Computed values

- B2 NiMn (space group Pm-3m, no. 221): PBE cell volume per atom 12.5 Å3/atom [experiment: volume = 13.23 Å³/atom (diffraction)]
- PbGeSi2O8 (space group C2, no. 5): SevenNet-l3i5+D3(BJ) (machine-learned potential) E_form -1.93 eV/atom
- Ag2YInS4 (space group I-4, no. 82): LDA mass density 4.743 g/cc, average distance from each atom to its closest neighbor 2.474 Å, cell length a 5.686 Å, unit-cell edge length c 11.86 Å, average S-site bond length (4 nearest neighbors) 2.499 Å
- BaSrRu2O6 (space group Amm2, no. 38): PBEsol longest Sr–neighbour distance in the first coordination sphere 2.599 Å
- Fe3Sb (space group Pm-3m, no. 221): PBE magnetic moment 1.88 μ_B/atom
- BaCa3O4 (space group C2/m, no. 12): rigid-ion Morse (force field) cell volume per atom 15.2 Å3/atom
- CdZnAsI (space group P3m1, no. 156): PBE+D3(BJ) C33 45.13 GPa, C44 4.55 GPa, νH 0.328
- MnSiSb2 (space group P3m1, no. 156), -1.5% biaxial strain in the (0001) plane: PBE density of states within about 0.2 eV of the Fermi energy 0.491 states/eV per atom, average Fermi velocity 3.995 10⁵ m/s, spin polarization P close to the Fermi level -43.73 %, largest atomic spin magnetic moment 3.210 μB
- rhombohedral germanium telluride: PBEsol (remark: without LO-TO splitting) highest phonon wavenumber at q = 0 (without LO–TO splitting) 122 cm⁻¹ [experiment: highest zone-centre phonon = 122 cm⁻¹ (rhombohedral, A1 mode, Raman)]
- PbCaTi2O6 (space group P4/mmm), on the lattice of PbCaZr2O6: LDA calculated Eg (direct) 1.693 eV
- InGa2N3 (space group R3, no. 146), -1.2% biaxial strain in the (0001) plane: rev-vdW-DF2 calculated band-gap energy 0.63 eV
- Al4ZrC4 (space group P-3m1, no. 164): PBE cell length a 3.352 Å, unit-cell edge length c 22.09 Å, mass density 3.819 g/cc, average distance from each atom to its closest neighbor 2.050 Å [experiment: a = 3.325, c = 21.972 Å (X-ray powder diffraction)]
- Fe (iron) (space group Fm-3m, no. 225): PET-OMat-S (machine-learned potential) G_Hill 99.82 GPa, VRH Young's modulus 229.0 GPa, energy relative to the body-centred cubic (bcc) structure 100.2 meV/atom [experiment: Fe (α, Im-3m): shear modulus = 80 GPa (298 K), Young's modulus = 200 GPa]
- HfMoFe2Sb2 (space group R3m), +1.5% biaxial strain in the (0001) plane: PBEsol E_strained − E_unstrained 6.298 meV/atom, average in-plane normal stress (+ tensile, − compressive) 3.978 GPa
- Sr2HfMnO6 (space group P4/mmm), +4.5% uniaxial strain along [100]: SevenNet-l3i5 (machine-learned potential) (remark: not the ground state) E_strained − E_unstrained 18.55 meV/atom, uniaxial tensile stress (negative in compression) 9.645 GPa
- TiVO4 (space group P-421m), +2% uniaxial strain along [110]: revPBE calculated band-gap energy 0.00 eV
- CrGeO4 (space group Cmmm, no. 65): PBEsol calculated band-gap energy 0.00 eV
- As2SeTe2 (space group R-3m): PET-OMat-S+D3(BJ) (machine-learned potential) (remark: without LO-TO splitting) highest phonon wavenumber at q = 0 (without LO–TO splitting) 229 cm⁻¹
- PtMg2 (space group Fm-3m): PET-OMat-S (machine-learned potential) (remark: without LO-TO splitting) highest phonon wavenumber at q = 0 (without LO–TO splitting) 268 cm⁻¹
- wurtzite indium nitride (space group P63mc, no. 186): PBE G_Hill 53.54 GPa, VRH Young's modulus 140.4 GPa, C11 202.7 GPa, C12 95.57 GPa, C13 77.52 GPa, C33 210.9 GPa [experiment: C12 = 104 GPa (298 K); InN (P63mc): C11 = 225 GPa (film, grazing-incidence inelastic x-ray scattering), C13 = 108 GPa (film, grazing-incidence inelastic x-ray scattering), C33 = 265 GPa (film, grazing-incidence inelastic x-ray scattering)]
- Ga2CS (space group P3m1, no. 156), +2.4% biaxial strain in the (10-10) plane: PBEsol (remark: doubtful) average distance from each atom to its closest neighbor 2.097 Å, minimum first-shell distance around Ga 1.991 Å, longest Ga–neighbour distance in the first coordination sphere 2.071 Å
- MnFePtCo (space group Pmmm), +0.5% biaxial strain in the (100) plane: PBE density of states within about 0.4 eV of the Fermi energy 1.185 states/eV per atom, largest atomic spin magnetic moment 3.039 μB, E_strained − E_unstrained 0.401 meV/atom, average in-plane normal stress (+ tensile, − compressive) 1.120 GPa
- alpha-manganese(II,III) oxide, -2.25% uniaxial strain along [001], other dimensions held: PBE (remark: not the ground state) magnetic moment 1.85 μ_B/atom [experiment: unstrained Mn3O4 (body-centred tetragonal, I41/amd): saturation moment per atom = 0.264 μB]
- Fe4Co (space group Fmmm, no. 69), +3% uniaxial strain along [100], other dimensions held: PBEsol spin polarization P close to the Fermi level 3.26 %, largest atomic spin magnetic moment 2.437 μB, uniaxial tensile stress (negative in compression) 7.817 GPa